First-principles data

C6H18Br2N2Pd [C2/m], on the lattice of C6H18Cl2N2Pd by rVV10 => calculated energy gap 1.8 eV
Ti2CrN3 [I4/mmm], -0.75% biaxial strain in the (001) plane by MACE-MPA-0 (machine-learned potential) => atomic volume 9 Å³/atom
Ti2BiSb3 [Fmm2], +0.5% isotropic strain within the (001) plane by DFT (r2SCAN) => distance from Bi to its farthest first-shell neighbor 2.985 angstrom, out-of-plane strain ε_⊥ for the (001) orientation -0.307 %
tetragonal LaVO4 [I41/amd], +2.25% biaxial strain in the (001) plane by CHGNet 0.3.0 (machine-learned potential) => atomic volume 16 Å³/atom [observed: unstrained LaVO4 (P21/c): volume 13.91 Å³/atom (diffraction)]
TiV2Mo [Fm-3m] by DFT (r2SCAN) => atomic volume 15 Å³/atom
15R-ZnS, +4.5% (0001) biaxial strain, out-of-plane dimension fixed by DFT (LDA) => electron effective mass 0.15 m0 [observed: unstrained ZnS (phase not stated): electron mass 0.27 m_e (300 K, zincblende and wurtzite not distinguished)]
Cs2MgGeS4 [I-42m] by BLYP+D3 => atomic volume 31 Å³/atom
PbBi2S4 [R-3m], -1% isotropic strain within the (0001) plane by r²SCAN+rVV10 => lattice constant a 4.023 angstrom, lattice constant c 38.84 angstrom, ρ 6.896 g/cc, average distance from each atom to its closest neighbor 2.816 angstrom, shortest S–neighbor distance in the first coordination shell 2.723 angstrom, distance from S to its farthest first-shell neighbor 2.979 angstrom [observed: unstrained PbBi2S4 (galenobismutite, Pnma): density 6.9 g/cm³]